First-principles data

Experiment gives GeO2 (P3221) a highest zone-centre phonon of 960 cm⁻¹ (Raman). We ran PBE on alpha-quartz GeO2 in P3221 (remark: without LO-TO splitting) and found that its highest phonon wavenumber at q = 0 (without LO–TO splitting) is 882 cm-1.